We ran DFT (r2SCAN) on SrSn3 (R-3m, No. 166) and found that its resistivity–mean free path product is 27.7 10⁻¹⁶ Ω m², its best-axis ρλ product is 25.7 10⁻¹⁶ Ω m², its ρλ figure of merit along the least favorable axis is 28.8 10⁻¹⁶ Ω m² and its current spin polarization P (majority minus minority) is 0.00 %.
When a (101)-oriented BaTeS3 surface (Pnma, No. 62) is calculated with r2SCAN+rVV10, the specific surface energy is 0.39 J/m2.
When Cu2ZnSiSeS3 (Cm) is calculated with DFT (r2SCAN), the magnetization M is 0.00 μ_B/atom.
When half-Heusler NbRuSb (F-43m) is calculated with hybrid DFT (HSE06), the formation energy from the elements is -0.66 eV per atom.
When Co2(CO3)(OH)2 (P21/c, No. 14) is calculated with r2SCAN+U, the magnetization M is 0.00 μ_B/atom.
We ran AMSET without the carriers' screening of phonons (r2SCAN's bands fitted to HSE06's, without spin-orbit coupling) on Bi2Te2Se (R-3m) (temperature: 600, bands: hse06, carriers: electrons, doping: 19) and found that its POP share of the total electron scattering rate at 600 K (pure crystal) is 94 %, its inverse electron lifetime due to polar phonons in the impurity-free crystal at 600 K is 59.9 per ps, its n-type electrical conductivity from AMSET at a carrier density of 10¹⁹ cm⁻³ and T = 600 K is 228 S/cm and its AMSET thermopower at n = 10¹⁹ cm⁻³ and T = 600 K is -155 μV K⁻¹.
We ran r2SCAN+U on ZnAlCrO4 (Imma, No. 74) and found that its bulk elastic modulus is 205 GPa.
We ran DFT (r2SCAN) on YIr3B2 (P6/mmm) and found that its modulus of rigidity is 134 GPa and its Young's modulus of elasticity is 344 GPa.
When BaAu2Bi2 (P21/m, No. 11) is calculated with Meep, on r2SCAN, the wire-grid extinction ratio (ER) at λ = 365 nm is 26.0 dB and the transmittance of the wire-grid polariser at a wavelength of 365 nm is 66 %.
When YRuGa3 (Pm-3m, No. 221) is calculated with DFT (r2SCAN), the D_calc is 7.63 g cm⁻³, the E_hull (compound itself excluded from the hull) is 12 meV atom⁻¹, the cohesion energy is 4.42 eV per atom and the total DOS at the Fermi energy is 0.33 per eV per atom.
We ran DFT (r2SCAN) on V2GaC (P63/mmc) and found that its lowest principal value of ρe-ph at 300 K from the r2SCAN functional is 17.50 μΩ-cm.
When a (011)-oriented TiNb4Mo3 surface (Pmmm, No. 47) is calculated with DFT (r2SCAN), the specific surface energy is 2.72 J/m2.
We ran phonons at Γ and the response to a field (r2SCAN+rVV10) on Cd2SeS (R3m, No. 160) and found that its relative permittivity εr (static, AMSET input) is 9.5 and its effective polar optical phonon energy ħω_po is 31 meV.
We ran r2SCAN, quasi-harmonic to first order on δ′-NbN and found that its mean linear thermal expansion coefficient at 300 K from r2SCAN is 4.9 ×10⁻⁶ K⁻¹, its mean linear CTE (300–1000 K, r2SCAN) is 6.14 ×10⁻⁶ K⁻¹, its Grüneisen γ (300 K, r²SCAN) is 1.66 and its r2SCAN thermal pressure coefficient at 300 K is 4.78 MPa/K. When NbN (phase not stated) is measured, the linear thermal expansion coefficient is 10.1 10⁻⁶/K (293 to 543 K).
When Pd4Au (Immm, No. 71) is calculated with r2SCAN, from the Fermi surface, the average plasma frequency is 5.45 eV.
We ran r2SCAN+U on Ruddlesden-Popper Sr3Fe2O6 and found that its maximum local moment m_max is 3.73 μB, its spontaneous magnetization is 0.00 T and its E(lowest non-FM order) − E(FM) is -203 meV per magnetic atom.
When CaNi4P2 (P42/mnm) is calculated with anisotropic Eliashberg theory in r2SCAN, the r2SCAN superconducting critical temperature from the anisotropic Eliashberg equations with any spin–orbit coupling (SOC) correction applied is 0.0 K.
When HfZr3O8 (I-42m, No. 121) is calculated with PBE0, of the electrons alone, at long wavelengths, the birefringence is 0.101 and the RI is 2.155.
When BiZr2O2 (I4/mmm, No. 139) is calculated with the bands' velocities (r2SCAN, with PBEsol's spin-orbit correction), the plasma frequency ωp (r²SCAN, with any spin-orbit correction) is 2.83 eV.
When a (211)-oriented Sc12Co6Al surface (Im-3, No. 204) is calculated with DFT (r2SCAN), the work function is 3.19 eV.
When Zr2CS MAX phase is calculated with DFT (r2SCAN), the avg. imaginary dielectric constant from band-to-band transitions (800–2500 nm) is 34.5, the average 700–1350 nm optical absorption per particle volume for a small spherical nanoparticle in water is 5.7 μm² per μm³ and the average 400–700 nm optical absorption per particle volume for a small spherical nanoparticle in water is 22.2 μm² per μm³.
We ran Boltzmann equation in r2SCAN, with Sn's mass set to 28.1 on Cu3Ga3SnSe8 (P-4) (temperature: 300, mass of: Sn, mass: 28.1) and found that its orientation-averaged phonon thermal conductivity at 300 K from the Boltzmann transport equation using r²SCAN and a modified mass for one element is 5.22 W/m·K, its r2SCAN Boltzmann-transport lattice thermal conductivity κl along the best-conducting direction at 300 K after mass substitution on one element is 5.42 W/m·K, its minimum over directions of the lattice thermal conductivity κl at 300 K from r2SCAN Boltzmann transport with mass substitution on one element is 4.83 W/m·K, its ratio of maximum to minimum directional lattice thermal conductivity at 300 K from the Boltzmann transport equation with r2SCAN and an altered atomic mass for one element is 1.12, its isotopically pure average lattice thermal conductivity at 300 K (r2SCAN, BTE, one element's mass changed) is 5.29 W/m·K and its r²SCAN BTE mode-averaged phonon linewidth normalized by frequency at 300 K with mass substitution on one element is 1.54 %.
We ran DFT (r2SCAN) on ZnSb2O4 (P42/mbc, No. 135) and found that its magnetization M is 0.00 μ_B/atom.
We ran DFT (r2SCAN) on Hf2AsO2 (I4/mmm, No. 139) and found that its maximum local moment m_max is 0.11 μB, its spontaneous magnetization is 0.00 T, its absolute DOS spin polarization at EF is 0.00 % and its E(lowest non-FM order) − E(FM) is -10 meV per magnetic atom.
When K2Pd3S4 (Fddd, No. 70) is calculated with hybrid DFT (HSE06), the computed smallest direct band-gap energy Eg,dir is 2.26 eV.
We ran DFT (r2SCAN) on a (112)-oriented Ti2CuSi2 surface (C2/m, No. 12) and found that its specific surface energy is 1.88 J/m2.
When BiCu3S3 (P212121) is calculated with DFT (r2SCAN), the volume is 19.2 A^3/atom. Experimentally, it has a volume of 19.26 Å³/atom (diffraction).
When MgBe2Se3 (Cc, No. 9) is calculated with DFT (r2SCAN), the formation energy from the elements is -1.07 eV per atom.
When ScTiGe4 (Amm2, No. 38) is calculated with DFT (r2SCAN), the bulk elastic modulus is 99 GPa.
When Sm2ReO5 (P4/n, No. 85) is calculated with DFT (r2SCAN) (remark: 4f levels left out), the computed smallest direct band-gap energy Eg,dir is 1.13 eV.
We ran hybrid DFT (HSE06) on Y3GaO6 (Cmc21, No. 36) and found that its computed band gap is 5.45 eV. In the lab, it shows a band gap of 5.49 eV (powder, UV-visible absorption).
We ran DFT (PBEsol) on SrNiIn4 (Cmcm) and found that its bulk elastic modulus is 58 GPa.